First-principles data

## Sr2AgF6 (strontium silver fluoride) in Cmce, calculated at 300 K
r2SCAN results
cubic forces at classical thermal displacements percent of harmonic: 22
four phonon percent of heat carrying phonons scattering: 14
tunnelling percent of conductivity: 12

## BaCaO2 (barium calcium oxide) in Pnma, conduction electrons
r²SCAN + SOC results
Seebeck coefficient at 600 K (doping 1e+18 per cm³): -554 μV/K
Seebeck coefficient at 600 K (doping 1e+19 per cm³): -356 μV/K
Seebeck coefficient at 600 K (doping 1e+20 per cm³): -171 μV/K
Seebeck coefficient at 600 K (doping 1e+21 per cm³): -67 μV/K

## BaAlGeF in P4/nmm, hole carriers
HSE06 + SOC results
Seebeck coefficient at 900 K (doping 1e+18 per cm³): 39 μV/K
Seebeck coefficient at 900 K (doping 1e+19 per cm³): 40 μV/K
Seebeck coefficient at 900 K (doping 1e+20 per cm³): 46 μV/K
Seebeck coefficient at 900 K (doping 1e+21 per cm³): 44 μV/K

## MnPtPaO6 (manganese platinum protactinium oxide) in C2/c
r2SCAN results
isochoric specific heat at 298 K: 0.299 J/(g K)

## CeB4O6(OH)2Cl in Cc
r²SCAN+U results
volume: 10.8 Å³ per atom
observed: volume = 10.78 Å³/atom (295 K, diffraction)

## Mo2Se3S in P3m1
HSE06 + SOC results
undoped conductivity over relaxation time (a, 600 K): 8.4e-05 ×10¹⁸ per Ω m s
undoped conductivity over relaxation time (a, 900 K): 0.0072 ×10¹⁸ per Ω m s
undoped conductivity over relaxation time (c, 600 K): 1.6e-05 ×10¹⁸ per Ω m s
undoped conductivity over relaxation time (c, 900 K): 0.0015 ×10¹⁸ per Ω m s

## CaMnSiO4 in Pnma
r²SCAN+U results
remark: without LO-TO splitting
highest zone-center phonon frequency: 938 cm⁻¹

## 6H-SrMnO3
r²SCAN+U and HSE06 results
remark: has imaginary modes
electronic permittivity: 5.81
refractive index: 2.41
birefringence: 0.203
reflectance below the gap: 0.171
electronic polarisability: 8.38 Å³ per formula unit
highest polar longitudinal frequency: 810 cm-1
observed: SrMnO3 (cubic perovskite, Pm-3m): electronic permittivity = 7.6 (ceramic, 300 K, infrared reflectivity above the phonon frequencies)

## CaIn2As2 (calcium indium arsenide) in R-3m, calculated at 600 K
r²SCAN+rVV10 results
median free path (heat carriers): 20 nm
median speed (heat carriers): 2.0 km/s
median lifetime (heat carriers): 9.9 ps

## NaH6TeO6F in R3
r²SCAN+rVV10 results
formation energy: -1.33 eV per atom

## BaYCuTe2S in Cmcm
r²SCAN+rVV10 results
remark: without LO-TO splitting
highest zone-center phonon frequency: 274 cm⁻¹

## Sr2TeSe in R-3m, calculated at 600 K
r²SCAN+rVV10 results
frequency below which heat is carried in 100 nm grains (50%): 66 cm-1
frequency below which heat is carried in 100 nm grains (90%): 115 cm-1

## Ag2TiF6 (silver titanium fluoride) in P-31m, conduction electrons
r²SCAN + SOC results
remark: The electrons are so heavy that they may hop rather than move in bands, which the calculation assumes
highest power factor over relaxation time (300 K): 15 ×10¹⁰ W/(m K² s)
highest power factor over relaxation time (600 K): 11 ×10¹⁰ W/(m K² s)
highest power factor over relaxation time (900 K): 7.9 ×10¹⁰ W/(m K² s)

## WSe2 (tungsten selenide) in P-6m2, calculated at 600 K
r²SCAN+rVV10 results
median speed (heat carriers along the best direction): 2.2 km/s
median lifetime (heat carriers along the best direction): 24 ps

## Mn(PO4)F in P-1
HSE06 results
electronic permittivity: 4.34
refractive index: 2.08
birefringence: 0.271
reflectance below the gap: 0.124
electronic polarisability: 9.82 Å³ per formula unit

## NaCl-type HoBi, conduction electrons
HSE06 results
Seebeck coefficient at 300 K (doping 1e+18 per cm³): -5 μV/K
Seebeck coefficient at 300 K (doping 1e+19 per cm³): -5 μV/K
Seebeck coefficient at 300 K (doping 1e+20 per cm³): -5 μV/K
Seebeck coefficient at 300 K (doping 1e+21 per cm³): -8 μV/K